PBEsol run on anti-Ruddlesden–Popper Ba4As2O finished: conduction-band effective mass = 0.19 mₑ
GLLB-SC run on orthorhombic AlIn2N3 (Imm2) finished: calculated bandgap energy = 1.43 eV
LDA run on In2GaAl3Sb6 (Cm) finished: hole effective mass (harmonic mean over directions) = 0.108 mₑ
PW91 run on CdMnCl4, sheet, +1.2% biaxial strain in its plane finished: valence band maximum below the vacuum level = 6.80 eV
PBE run on orthorhombic Cu3Ni (Pmmm), -3.6% biaxial strain in the (001) plane finished: calculated bandgap energy = 0.00 eV [experiment: unstrained Cu0.75Ni0.25 (alloy, Fm-3m): band gap 0 eV (metallic, no gap)]
Tersoff (force field) run on trigonal Ge7Si (P3m1), +0.5% biaxial strain in the (0001) plane finished: mean atomic volume = 22.5 Å³ per atom
PBE+D3(BJ) run on monoclinic GaAuSSe (Cm), +0.5% biaxial strain in the (001) plane finished: mean Fermi speed = 2.893 10⁵ m/s, strain energy Es = 0.399 meV atom⁻¹, average in-plane normal stress (+ tensile, − compressive) = 0.649 GPa
PBEsol run on tetragonal SnSiGe2 (P-4m2) finished: cell parameter a = 4.105 Å, cell length c = 5.846 Å, mass density = 4.924 g cm⁻³, mean NN distance = 2.481 Å
EAM (force field) run on rhombohedral Ti2Al3 (R-3m) finished: elastic stiffness constant C44 = 16.98 GPa, Poisson's ratio (Hill) = 0.362, aggregate compressional wave velocity VP = 5.347 km s⁻¹, aggregate shear-wave velocity VS = 2.486 km s⁻¹, elastic-constant Debye temperature TD = 322.1 K
rev-vdW-DF2 run on orthorhombic SnGeSe2 (Cmc2_1), +0.8% biaxial strain in the (100) plane finished: cell parameter a = 5.853 Å, b-axis lattice constant = 5.942 Å, cell length c = 11.99 Å, mass density = 5.565 g cm⁻³, mean NN distance = 2.687 Å, minimum distance from Se to its nearest neighbors = 2.614 Å
MACE-MPA-0 (machine-learned potential) run on orthorhombic MgGe2O5 (Cmcm), at 5 GPa finished: mean atomic volume = 10.7 Å³ per atom
PBEsol run on orthorhombic Mo2TiReTe8 (Pmm2), +3.38% shear strain between [100] and [010] finished: average DOS within approximately ±0.4 eV of the Fermi level = 0.584 states/eV per atom
LDA run on trigonal GeC (P3m1), -4.5% biaxial strain in the (0001) plane, other dimensions held finished: conduction-band effective mass = 0.61 mₑ
LDA run on rhombohedral Ni3Hf (R-3m) finished: average DOS within approximately ±0.4 eV of the Fermi level = 0.263 states/eV per atom
PBE run on rhombohedral NbTaLi2O6 (R3) finished: mean atomic volume = 10.8 Å³ per atom
PBE run on orthorhombic SnGeSe4 (Cmmm) finished: mean atomic volume = 26.8 Å³ per atom
PBEsol run on rhombohedral Al2O3 (R-3) finished: low-frequency dielectric constant = 9.3 [experiment: Al2O3 (corundum, R-3c): static permittivity 10 (microwave ceramic)]
SevenNet-l3i5 (machine-learned potential) run on rhombohedral GaInS3 (R32), +0.8% biaxial strain in the (0001) plane finished: strain energy Es = 1.304 meV atom⁻¹, average in-plane normal stress (+ tensile, − compressive) = 1.230 GPa
PBE run on tetragonal NbZrSrBaO6 (P4mm), +2.4% biaxial strain in the (100) plane (remark: doubtful) finished: longest Sr–X distance (X = first-shell neighbor) = 2.974 Å
PBE run on CuO (P42/mmc), -2% uniaxial strain along [100] finished: mean atomic volume = 11.1 Å³ per atom [experiment: unstrained CuO (C2/c): volume 9.85 Å³/atom (diffraction)]
PET-OMAD-S (machine-learned potential) run on cubic PbAu2 (Fd-3m), +1.6% biaxial strain in the (001) plane finished: strain energy Es = 0.938 meV atom⁻¹, average in-plane normal stress (+ tensile, − compressive) = 0.474 GPa
PBE+D3(BJ) run on monoclinic MoHfS4 (Pm) finished: mean atomic volume = 18.8 Å³ per atom
MACE-MPA-0 (machine-learned potential) run on MgAg2SiS4 (I-4) finished: E_form = -0.66 eV/atom
r2SCAN run on hexagonal ZnCaGeSe3 (P-6) finished: mean atomic volume = 24.7 Å³ per atom
PBE run on face-centered cubic Cd, at 8 GPa finished: average DOS within approximately ±0.2 eV of the Fermi level = 0.370 states/eV per atom, isotropic shear modulus μ (Hill approximation) = 7.11 GPa, VRH Young's modulus = 20.74 GPa, elastic stiffness constant C11 = 115.3 GPa, elastic stiffness constant C12 = 69.96 GPa, elastic stiffness constant C44 = 2.38 GPa [experiment: Cd (P63/mmc) at ambient pressure: Young's modulus 56 GPa; Cd (hcp (Mg type), P63/mmc) at ambient pressure: shear modulus 24.5 GPa]
PBE run on tetragonal GaNi2Nb8Si (P422) (remark: doubtful: it includes the strain energy of another functional's geometry) finished: E_form = -0.26 eV/atom
rVV10 run on hexagonal ZnPbS2 (P6_3mc), on the lattice of PbZnSe2 finished: calculated bandgap energy = 1.07 eV
LDA+SOC run on rhombohedral GaTe (R3m) finished: calculated bandgap energy = 0.00 eV [experiment: GaTe (C2/m): band gap 1.66 eV (298 K)]
PBEsol run on L12 Cu3Pt, at 5 GPa (remark: doubtful) finished: average DOS within approximately ±0.2 eV of the Fermi level = 0.478 states/eV per atom, mean Fermi speed = 5.071 10⁵ m/s
PBE run on trigonal InLiS2 (P3m1) finished: B0 = 33 GPa
PBE run on rhombohedral BiBPAs (R3m) finished: density of states at the Fermi level = 0.349 states/eV per atom
rev-vdW-DF2 run on monoclinic Mo7Ta (C2/m), at 4 GPa finished: calculated bandgap energy = 0.00 eV